Simulation summary

LiSmSe2 (R-3m, #166); DD-r2SCANH (remark: 4f levels left out); calculated electronic band gap 2.64 eV
ZnGeTeO6 (P312, #149); hybrid DFT (HSE06); calculated electronic band gap 4.01 eV
CaPo (Fm-3m, #225); HSEsol; calculated electronic band gap 1.99 eV
CdGa4Sb4Se (R3m, #160); G0W0 with spin-orbit coupling; calculated electronic band gap 0.41 eV
SrAu2S2 (I4_1/amd, #141); HSEsol; calculated electronic band gap 2.32 eV
Pr6Ni2N (C2/m, #12); DFT (r2SCAN) (remark: 4f levels left out); calculated electronic band gap 0.00 eV
zircon-type ScVO4 (I4_1/amd, #141); TASK; calculated electronic band gap 3.45 eV; vs observed: optical gap = 3.49 eV (77 K, lowest band of the luminescence excitation spectrum)
ZrCrAs2 (P6_3mc, #186); DFT (r2SCAN); calculated electronic band gap 0.00 eV
Cd3ZnSe4 (P-43m); hybrid DFT (HSE06); calculated electronic band gap 1.65 eV
CdSnF6 (R-3, #148); hybrid DFT (HSE06); calculated electronic band gap 6.25 eV
MgZnTeSe (Pca21); hybrid DFT (HSE06); calculated electronic band gap 2.78 eV
Ca2Mg2CuAs3 (P6_3/mmc, #194); an optimally tuned hybrid with spin-orbit coupling; calculated electronic band gap 1.22 eV
Sc4CoNi2 (I4/mmm); DFT (r2SCAN); calculated electronic band gap 0.00 eV
PtInGe (Cmce); DFT (r2SCAN); calculated electronic band gap 0.00 eV
La3Ni4 (Cmcm, #63); r2SCAN+rVV10; calculated electronic band gap 0.00 eV
Mg2CdSeS2 (Cmc21); hybrid DFT (HSE06); calculated electronic band gap 3.39 eV
ScInTe2 (R-3m, #166); DFT (r2SCAN); calculated electronic band gap 0.00 eV
Sr3Si2As4 (C2/c, #15); hybrid DFT (HSE06); calculated electronic band gap 1.54 eV
Al3O3(PO4) (R3m); an optimally tuned hybrid; calculated electronic band gap 9.37 eV
SrCrO4 (I4_1/a, #88); hybrid DFT (HSE06); calculated electronic band gap 3.85 eV; vs observed: SrCrO4 (P21/c): band gap = 2.44 eV (powder, UV-visible diffuse reflectance)
Mg2ZnS3 (Cc, #9); DD-r2SCANH with spin-orbit coupling; calculated electronic band gap 5.07 eV
AgAlSiTe4 (I-4, #82); DD-RSH-CAM with spin-orbit coupling; calculated electronic band gap 1.79 eV
Li2HgSiTe4 (I-42m); hybrid DFT (HSE06); calculated electronic band gap 1.61 eV
tetradymite-type Bi2TeSe2; HSE06 with spin-orbit coupling; calculated electronic band gap 0.19 eV; vs observed: Bi2TeSe2 (alloy, R-3m): band gap = 0.25 eV (ARPES at 10-80 K)
LiScSi2O6 (C2/c); hybrid DFT (HSE06); calculated electronic band gap 7.10 eV
Lu2O2(O2) (C2/m, #12); DD-RSH-CAM with spin-orbit coupling; calculated electronic band gap 7.50 eV
Cs2Mg3SnP4 (Ibam, #72); G0W0 with spin-orbit coupling; calculated electronic band gap 2.70 eV
B2 TiRu (Pm-3m, #221); DFT (r2SCAN); calculated electronic band gap 0.00 eV; vs observed: band gap = 0 eV (B2, a metal, no gap)
CsAs2Te4 (P1, #1); hybrid DFT (HSE06); calculated electronic band gap 1.10 eV
ordered ZnTe0.25Se0.75 (P-43m, #215); G0W0 with spin-orbit coupling; calculated electronic band gap 2.20 eV
AcP (Fm-3m, #225); DFT (r2SCAN); calculated electronic band gap 0.39 eV
Mn2CoSn3 (Cmmm); DFT (r2SCAN); calculated electronic band gap 0.00 eV